DFT results

crystal  symmetry  case  measured  method  computed band gap [eV]
rhombohedral hafnium zirconium nitride Hf$_{4}$ZrN$_{5}$  R$\bar{3}$m  at a pressure of 6 GPa  -  LAK  0.00
orthorhombic magnesium zinc oxide MgZnO$_{2}$  Pmn2$_{1}$  +3% uniaxial deformation along [010], cell otherwise fixed  MgZnO2 (alloy, P63mc): band gap = 4.5 eV (film)  HSE06@PBE  3.34